- CrRuO4 [P21/c]: r²SCAN bulk elastic modulus 227 GPa
- tetradymite-type Sb2Te2Se [R-3m]: r2SCAN+D4 bulk elastic modulus 28 GPa; vs experiment: bulk modulus = 44 GPa (powder, high-pressure X-ray diffraction)
- MnSb2O6 [P-31m]: r²SCAN bulk elastic modulus 131 GPa
- Ta$_{2}$Ru$_{3}$ [P2/m]: r²SCAN bulk elastic modulus 265 GPa
- CaCePaO$_{5}$F [Cm]: r²SCAN bulk elastic modulus 158 GPa
- LiIr$_{2}$B [P4/mmm]: r²SCAN bulk elastic modulus 197 GPa
- Li$_{5}$Ca$_{3}$GeN$_{5}$ [P1]: r²SCAN bulk elastic modulus 76 GPa
- Ni$_{14}$Mn$_{3}$Fe$_{6}$Si$_{7}$O$_{40}$ [Cm]: r²SCAN bulk elastic modulus 205 GPa
- Rb3TlCu2Ti3Se8 [R-3m]: r²SCAN bulk elastic modulus 50 GPa
- V2(CN2)N2 [Cmc21]: r²SCAN bulk elastic modulus 62 GPa
- MnBr$_{2}$ [P$\bar{3}$]: r2SCAN+U+rVV10 bulk elastic modulus 31 GPa; vs experiment: MnBr2 (P-3m1): bulk modulus = 18.7 GPa
- Mn2FeB4 [Pmmm]: r²SCAN bulk elastic modulus 233 GPa
- Lu2ZnS4 [Fd-3m]: r²SCAN bulk elastic modulus 76 GPa
- Ti7CrGa8 [I4/mmm]: r²SCAN bulk elastic modulus 107 GPa
- Fe$_{2}$SiO$_{4}$(PO$_{4}$) [Pmma]: r2SCAN+U bulk elastic modulus 106 GPa
- LiCa$_{2}$CuNi$_{6}$O$_{16}$ [P1]: r2SCAN+U bulk elastic modulus 90 GPa